DFT results

- ScBiAlGaO6 [R3, no. 146]: MACE-MPA-0 (machine-learned potential) mean atomic volume 11.3 Å³/atom
- alpha-tin selenide [Pnma, no. 62]: optB88-vdW mean atomic volume 29.9 Å³/atom [lab value: SnSe (Fm-3m): volume = 27.27 Å³/atom (diffraction)]